Calculated properties

With PBE, we obtain for Hg₂ZnTe₃ [Imm2] (uniaxially strained by -0.75% along [100]) an a of 4.551 Å, a b lattice parameter of 13.76 Å, a unit-cell parameter c of 6.540 Å, a ρ_calc of 6.890 g/cm3, an avg. NN distance rNN of 2.746 Å and a d_min(Te–first shell) of 2.677 Å. With PET-OMat-S (machine-learned potential), we obtain for Fe₂CoAl [P4/mmm] a B0 of 155 GPa. Calculations on K4SbTaO6 [P3] with PBE yield a Hill shear modulus of 12.61 GPa, an isotropic Young's modulus in the Voigt–Reuss–Hill (VRH) scheme of 33.99 GPa, an elastic stiffness c11 of 73.07 GPa, an elastic stiffness c12 of 37.56 GPa and an elastic stiffness c13 of 1.51 GPa. Calculations on bcc iron with rev-vdW-DF2 yield an elastic-constant Debye temperature TD of 504.1 K. In experiments on it, the Debye temperature is 470 K (compiled low-temperature limit). Calculations on TiSnSi₂O₈ [P4̄m2] with rigid-ion Morse (force field) yield a cell volume per atom of 21 Å³/atom. Calculations on cubic perovskite BaRuO3 [Pm-3m] with PBEsol yield a cell volume per atom of 13 Å³/atom. Measurements on BaRuO3 (R-3m) find a volume of 13.78 Å³/atom (diffraction). With PBEsol, we obtain for Zr₄VCr₂N₇ [C2/m] an electronic density of states near the Fermi level (within about 0.4 eV) of 0.462 states/eV per atom, a spin polarization around the Fermi energy of 24.68 % and a maximum atom-resolved spin moment of 2.235 Bohr magnetons. With PET-OMat-S+D3(BJ) (machine-learned potential), we obtain for cubic gallium nitride (at a pressure of 4 GPa) a cell volume per atom of 11 Å³/atom. As measured, GaN (P63mc) at ambient pressure has a volume of 11.52 Å³/atom (diffraction). With PBE, we obtain for hcp platinum [P6₃/mmc] a ρ_calc of 20.59 g/cm3, an avg. NN distance rNN of 2.758 Å, an a of 2.758 Å, a unit-cell parameter c of 4.776 Å and a Pt-site bond length averaged over the 12 nearest neighbours of 2.814 Å. In experiments on Pt (native platinum, Fm-3m), the density is 21.5 g/cm³. Calculations on lanthanum yttrium oxide [P3m1] with HSE06 yield a calculated bandgap of 5.5 eV. Calculations on NiFe [R3̄m] with LAK yield a total magnetic moment per atom of 1.8 μB per atom. In the lab, Fe0.5Ni0.5 (alloy, Fm-3m) shows a saturation moment per atom of 1.69 μB (experimental value quoted from Swartzendruber et al.). With PET-MAD-S 1.6+D3(BJ) (machine-learned potential), we obtain for ScCuF₄ [R3̄m] a heat of formation of -3.1 eV atom⁻¹. Calculations on Cu₂ScGaO₄ [P3̄m1] with RPBE yield a heat of formation of -1.8 eV atom⁻¹. Calculations on BaCaF2Cl2 [P4mm] (+1.6% uniaxial strain along [001]) with GW (G0W0 from LDA) yield a calculated direct band gap of 7.847 eV. With r2SCAN, we obtain for Ga₅PSb₄ [P4/mmm] a cell volume per atom of 22 Å³/atom. Calculations on δ′-niobium nitride (biaxial ε∥ = -3%, (101̄0) plane) with PBEsol yield a lowest zone-centre optic mode frequency (negative when imaginary) of 176.4 cm⁻¹. With PBE, we obtain for Ge2Ga2S5 [P-3m1] an electronic density of states near the Fermi level (within about 0.2 eV) of 0.095 states/eV per atom. With SevenNet-l3i5 (machine-learned potential), we obtain for Sr₂ZrHfO₆ [Cm] (remark: doubtful; without LO-TO splitting) a highest Γ-point phonon frequency of 747 cm⁻¹. Calculations on titanium monosilicide [Cmmm] with PET-OMat-S (machine-learned potential) yield a cell volume per atom of 15 Å³/atom. With HSE03, we obtain for a sheet of Sb6STe8 (+2.4% biaxial strain in its plane) a calculated bandgap of 0.7 eV. Calculations on VPbS2 [P63/mmc] (-2% biaxial strain in the (11-20) plane) with rev-vdW-DF2 yield a calculated bandgap of 0.0 eV. Calculations on InGa₂B₃N₆ [P3m1] with r2SCAN yield a mh* (harmonic average over directions) of 1.001 m0. Calculations on Zn₂SnGeO₆ [R3] (biaxial ε∥ = +0.75%, (0001) plane) with r2SCAN (remark: doubtful: it includes the strain energy of another functional's geometry) yield an energy relative to the unstrained structure of 7.159 meV atom⁻¹. With GFN1-xTB (tight binding), we obtain for CSi₃ [P4̄m2] a cell volume per atom of 16 Å³/atom. With PET-OMAD-S (machine-learned potential), we obtain for AgCuAl2 [P2/m] (-2.4% biaxial strain in the (001) plane) (remark: without LO-TO splitting) a highest Γ-point phonon frequency of 363 cm⁻¹. Calculations on MnFeNi [I4mm] (uniaxially strained by +2.25% along [001]) with r2SCAN (remark: not the ground state) yield an electronic density of states near the Fermi level (within about 0.2 eV) of 0.582 states/eV per atom, a Fermi-surface average of vF of 4.439 10⁵ m/s, a spin polarization around the Fermi energy of -34.22 % and a maximum atom-resolved spin moment of 3.257 Bohr magnetons. Calculations on GdPtHgZn [F-43m] with PBEsol+U yield a cell volume per atom of 19 Å³/atom. With GFN1-xTB (tight binding), we obtain for Ga₇P₄As₃ [R3] (biaxial ε∥ = +1%, (0001) plane) a cell volume per atom of 23 Å³/atom. Calculations on Sr₅VCr₄O₁₄ [P3̄m1] with PBE+U yield a heat of formation of -2.7 eV atom⁻¹. Calculations on a sheet of GeBiInTe4 with PBEsol (remark: doubtful) yield a conduction band minimum below the vacuum level of 5.2 eV. With PBE, we obtain for BiVS₄ [P6̄m2] (remark: doubtful: it includes the strain energy of another functional's geometry) a heat of formation of -0.2 eV atom⁻¹. With PBEsol, we obtain for wurtzite aluminum antimonide (under +1.5% shear between [11̄00] and [0001]) (remark: doubtful) a mean clamped-ion dielectric constant of 11.74. In the lab, unstrained AlSb (F-43m) shows an electronic permittivity of 10.3 (286 K).